Computed values

We ran optB86b-vdW on a Hg_Au center in Ba₂AuInO₄ in P4/mmm (1/4 substitution) and found that its net spin moment of the cell is 0.926 μB and its largest spin moment on one atom is 0.176 μB.

We ran HSE06+D3 on Zr₄I₈Br₃Cl in Cm and found that its energy of mixing from ZrI2Cl and ZrI2Br in the Amm2 structure is 0.110 meV/atom.

When a Vac_Ag⁰ center (site 2 of 2) in AuAg₃ in I4/mmm (32-atom supercell, Au-rich conditions) is calculated with hybrid DFT (HSE06) (remark: doubtful: it includes the strain energy of another functional's geometry), the defect formation energy is 0.81 eV.

We ran GFN1-xTB (tight binding) on P substituting for Ge (site 6 of 6) in SnSi6CGe6 in Cm (1 in 18) and found that its density of states within about 0.4 eV of the Fermi level is 0.103 states/eV per atom.

When the (0001) Ti₄Ir₂Co surface in R-3m (13.8 Å thick) is calculated with DFT (r2SCAN), the density of states within about 0.2 eV of the Fermi level is 0.595 states/eV per atom, the spin polarisation near the Fermi level is 36.30 % and the largest spin moment on one atom is 1.507 μB.

When the (110) surface of Pb3Sn2S3Se2 in I4mm (11.8 Å film) is calculated with PET-MAD-S 1.6 (machine-learned potential), the surface energy is 0.10 J/m2.

When the (010) TiAl₂ surface in Pmmn (9.4 Å thick) is calculated with WC, the computed band gap is 0.00 eV.

We ran hybrid DFT (HSE06) on a Zn_Fe center (site 1 of 3) in W₂Fe₃Al₂ in R3m (1/12 substitution) and found that its computed widest gap near the Fermi level is 0.381 eV and its computed gap between filled and empty levels is 0.000 eV.

When Sr₄Ca₂SnGeTe₈ in C2/m is calculated with PET-OMat-S (machine-learned potential), the volume is 34.9 Å³/atom.

We ran hybrid DFT (HSE06) on Sc5MnCu4 in P4/mmm and found that its net moment is 0.40 μB/atom.

When Ta substituting for Zr in BaZrO3 in I4/mcm (1 in 8) is calculated with DFT (LDA) (remark: doubtful), the net spin moment of the cell is 0.000 μB and the largest spin moment on one atom is 0.000 μB.

When NbPt₂ in I4/mmm is calculated with TASK, the density of states within about 0.2 eV of the Fermi level is 0.398 states/eV per atom and the mean Fermi velocity is 5.549 10⁵ m/s.

We ran DFT (r2SCAN) on the (10-11) Zr₃O₂ surface in R-3c (13.8 Å thick) and found that its density of states within about 0.2 eV of the Fermi level is 0.442 states/eV per atom.

When Ga substituting for Sb in YZrSb in I4/mmm (1 in 10) is calculated with hybrid DFT (HSE06) (remark: doubtful: it includes the strain energy of another functional's geometry), the substitution energy is 1.46 eV.

When a Krᵢ⁰ center in Fr₂LiInCl₆ in Fm-3m (40-atom cell, chemical potentials of the pure elements) is calculated with DFT (r2SCAN), the defect formation energy is 2.82 eV.

When Mg₃LuSc₂N₃O₃ in C2/m is calculated with DFT-PBEsol, the hole mass (harmonic mean over directions) is 0.253 m_e, the shear modulus (Hill average) is 136.6 GPa, the Young's modulus (Hill average) is 326.0 GPa, the highest zone-centre vibration of the computed cell is 617.4 cm⁻¹, the energy of mixing from MgScNO and MgLuNO in the P4/mmm structure is 7.261 meV/atom and the Poisson's ratio (Hill average) is 0.194.

When the (100) InCrO₃ surface in Pnma (10.7 Å thick) is calculated with optB88-vdW (remark: not the ground state), the ionization energy is 4.94 eV.

When the (100) Co₂Pt₃Ni₄ surface in C2/m (10.4 Å thick) is calculated with r2SCAN+rVV10 (remark: doubtful: it includes the strain energy of another functional's geometry), the surface energy is 2.82 J/m2.

When Be3Zn3SeTe5 in P3m1 is calculated with M06-SX, the computed widest gap near the Fermi level is 2.069 eV and the computed gap between filled and empty levels is 2.069 eV.

When an Oᵢ⁰ center in beryllium monoxide (BeO) in Pm-3n (48 atoms per supercell) is calculated with HSE12, the computed widest gap near the Fermi level is 7.606 eV and the computed gap between filled and empty levels is 7.606 eV. As measured, undoped BeO (P63mc) has a band gap of 10.59 eV (ground-state structure, not zinc-blende; at Γ).

We ran r2SCAN+D3(BJ) on the (10-10) surface of Mg2Pd3Sn in P-3m1 (11.7 Å film) and found that its density of states within about 0.2 eV of the Fermi level is 0.352 states/eV per atom.

We ran DFT (r2SCAN) on a Pb_Cu center in Cu₂SnTe₃ in Imm2 (1/10 substitution) and found that its density of states within about 0.4 eV of the Fermi level is 0.261 states/eV per atom.

When KBiSTe in R3m is calculated with DFT (LDA) (remark: doubtful: it includes the strain energy of another functional's geometry), the energy of formation is -0.80 eV/atom.

We ran DFT (r2SCAN) on the (110) TiMo₂Al surface in F-43m (11.0 Å thick) and found that its mean distance to the nearest neighbour is 2.648 Å, its distance between the film's outermost nuclei is 9.064 Å and its shortest distance between two atoms is 2.538 Å.

When Er substituting for In in InGaZnO4 in R3m (1 in 4) is calculated with hybrid DFT (HSE06) (remark: doubtful), the computed widest gap near the Fermi level is 3.262 eV. Experimentally, undoped InGaZnO4 (R-3m) has a band gap of 3.27 eV (powder, optical gap).

When the (100) BaNiO₂ surface in Cmcm (8.4 Å thick) is calculated with rigid-ion Morse (force field), the surface energy is 1.60 J/m2.

When a slab model of the (110) surface of YPd₂Sn (t ≈ 7 Å, outermost Pd atoms replaced with Rh) is calculated with rev-vdW-DF2, the density of states within about 0.2 eV of the Fermi level is 0.719 states/eV per atom.

We ran hybrid DFT (HSE06) on the (100) Ti₅MoCu₂ surface in I4/mmm (11.1 Å thick) and found that its density of states within about 0.2 eV of the Fermi level is 0.990 states/eV per atom.

When a Pt_Ga center in wolframite-type gallium orthotantalate (with 12.5% platinum) is calculated with DFT-PBEsol, the computed gap between filled and empty levels is 0.337 eV.

We ran DFT-PBEsol on In₄FeRu₃Ga₄ in Imm2 and found that its energy of formation is 0.00 eV/atom.

When Ti₃Ir₂RhIn₃ in P-62m is calculated with DFT-PBEsol, the volume is 16.5 Å³/atom.

When scandium orthoniobate (ScNbO₄) in Cmmm is calculated with DFT (r2SCAN), the volume is 11.9 Å³/atom.